Computed values

α-INZr (space group Pmmn), start: r²SCAN
functional: GW (G0W0 from r2SCAN)
calculated bandgap energy: 2.77 eV

BLiO₂ (space group P2₁/c)
functional: HSE06 hybrid DFT
calculated bandgap energy: 7.46 eV
measured: optical gap 7.56 eV (vacuum-UV transmission cutoff)

Ag₂GeTe₄Zn (space group I4̄)
functional: r2SCAN+rVV10
calculated bandgap energy: 0.43 eV

O₁₂Pb₄TiZr₃ (space group Cm)
functional: HSE06 hybrid DFT
calculated bandgap energy: 4.01 eV

FGe₄Na₅Nd₄O₁₆ (space group I4̄)
functional: HSE06 hybrid DFT
remark: 4f levels left out
calculated bandgap energy: 5.62 eV

GaITe (space group Pmn2₁)
functional: HSE06+D3
calculated bandgap energy: 2.25 eV

Gd₂O₇Ti₂ (space group Fd3̄m)
functional: r2SCAN+U
calculated bandgap energy: 3.33 eV
measured: band gap 3.5 eV (cubic pyrochlore)

AlGa₃Ni₃ (space group R3m)
functional: r2SCAN meta-GGA
calculated bandgap energy: 0.00 eV